{"formula": "ScAg2In", "sg": "Fm-3m", "lab value": "a = 6.72 Å (diffraction)", "xc": "PBE", "lattice constant a [Å]": 6.802, "density [g/cm³]": 7.927, "mean distance to the nearest neighbour [Å]": 2.945}
{"formula": "orthorhombic InNi2Sb", "sg": "Immm", "case": "at p = 2 GPa", "xc": "PBE", "lattice constant a [Å]": 4.508, "lattice constant b [Å]": 4.505, "lattice constant c [Å]": 6.371, "density [g/cm³]": 9.085, "mean distance to the nearest neighbour [Å]": 2.759, "shortest distance from Ni to its first shell of neighbours [Å]": 2.758}
{"formula": "tetragonal CdKSb", "sg": "P4/nmm", "lab value": "a = 4.778, c = 8.277 Å (tetragonal, powder XRD)", "xc": "PBEsol", "lattice constant a [Å]": 4.766, "lattice constant c [Å]": 8.221, "density [g/cm³]": 4.860, "mean distance to the nearest neighbour [Å]": 3.145}
{"formula": "monoclinic Sn2Pd2CuAg3", "sg": "Pm", "xc": "PBEsol", "lattice constant a [Å]": 4.851, "lattice constant b [Å]": 4.590, "lattice constant c [Å]": 5.934, "density [g/cm³]": 10.52, "mean distance to the nearest neighbour [Å]": 2.765, "β of the conventional cell [°]": 90.28}
{"formula": "tetragonal CaLiSb", "sg": "P4/nmm", "case": "+1% biaxial strain parallel to (001)", "xc": "PBEsol", "lattice constant a [Å]": 4.525, "lattice constant c [Å]": 7.213, "density [g/cm³]": 3.796, "mean distance to the nearest neighbour [Å]": 2.937, "shortest distance from Li to its first shell of neighbours [Å]": 2.828, "longest distance from Li to its first shell of neighbours [Å]": 3.269}
{"formula": "MnP-type WP", "sg": "Pnma", "lab value": "a = 5.722, b = 3.243, c = 6.211 Å (MnP-type orthorhombic, 300 K, Pnma setting, powder X-ray diffraction, on the paper's own axes), density = 12.3 g/cm³ (MnP-type)", "xc": "PBEsol", "lattice constant a [Å]": 5.695, "lattice constant b [Å]": 3.229, "lattice constant c [Å]": 6.225, "density [g/cm³]": 12.46, "mean distance to the nearest neighbour [Å]": 2.457}
{"formula": "tetragonal Sc2YN3", "sg": "I4/mmm", "xc": "r2SCAN", "lattice constant a [Å]": 3.301, "lattice constant c [Å]": 13.91, "density [g/cm³]": 4.839, "mean distance to the nearest neighbour [Å]": 2.230, "shortest distance from Y to its first shell of neighbours [Å]": 2.334, "longest distance from Y to its first shell of neighbours [Å]": 2.397}
{"formula": "SrAl2SnO6", "sg": "I-42m", "xc": "r2SCAN", "lattice constant a [Å]": 5.286, "lattice constant c [Å]": 7.387, "density [g/cm³]": 5.733, "mean distance to the nearest neighbour [Å]": 1.980}
{"formula": "orthorhombic Al3GaAs4", "sg": "Amm2", "case": "+2.4% biaxial strain parallel to (100)", "xc": "PBEsol", "lattice constant a [Å]": 3.966, "lattice constant b [Å]": 8.223, "lattice constant c [Å]": 11.61, "density [g/cm³]": 3.950, "mean distance to the nearest neighbour [Å]": 2.473, "shortest distance from As to its first shell of neighbours [Å]": 2.473}
{"formula": "monoclinic Zr2I3Br3", "sg": "Pm", "case": "at p = 1 GPa", "xc": "PBE+D3(BJ)", "lattice constant a [Å]": 6.661, "lattice constant b [Å]": 6.257, "lattice constant c [Å]": 6.886, "density [g/cm³]": 5.257, "mean distance to the nearest neighbour [Å]": 2.764, "shortest distance from I to its first shell of neighbours [Å]": 2.876}
{"formula": "cubic V23La6C", "sg": "Fm-3m", "xc": "PBE", "lattice constant a [Å]": 12.72}
{"formula": "A15 RhNb3", "lab value": "a = 5.115 Å (A15, quenched from 1000 C, X-ray diffraction)", "xc": "PBEsol", "lattice constant a [Å]": 5.105, "density [g/cm³]": 9.524, "mean distance to the nearest neighbour [Å]": 2.628}
{"formula": "monoclinic Li2N3", "sg": "C2/m", "xc": "PBE+D3(BJ)", "lattice constant a [Å]": 5.209, "lattice constant b [Å]": 11.64, "lattice constant c [Å]": 3.298, "density [g/cm³]": 2.117, "mean distance to the nearest neighbour [Å]": 1.605, "β of the conventional cell [°]": 118.7}
{"formula": "Si3C", "sg": "R3m", "case": "-4.5% uniaxial strain along [1-100]", "xc": "PBE", "lattice constant a [Å]": 3.287, "lattice constant c [Å]": 18.02, "density [g/cm³]": 2.790, "mean distance to the nearest neighbour [Å]": 2.012, "shortest distance from Si to its first shell of neighbours [Å]": 1.914, "longest distance from Si to its first shell of neighbours [Å]": 2.353}
{"formula": "monoclinic AlScO3", "sg": "C2/c", "case": "at p = 4 GPa", "lab value": "AlScO3 (perovskite, Pnma) at ambient pressure: density = 4.28 g/cm³", "xc": "r2SCAN", "lattice constant a [Å]": 8.733, "lattice constant b [Å]": 5.113, "lattice constant c [Å]": 5.055, "density [g/cm³]": 4.308, "mean distance to the nearest neighbour [Å]": 1.897, "shortest distance from Al to its first shell of neighbours [Å]": 1.859}
{"formula": "trigonal In4Te2SeS", "sg": "P3m1", "xc": "PBE+D3(BJ)", "lattice constant a [Å]": 4.148, "lattice constant c [Å]": 16.95, "density [g/cm³]": 5.428, "mean distance to the nearest neighbour [Å]": 2.722, "shortest distance from Se to its first shell of neighbours [Å]": 2.689, "longest distance from Se to its first shell of neighbours [Å]": 2.689}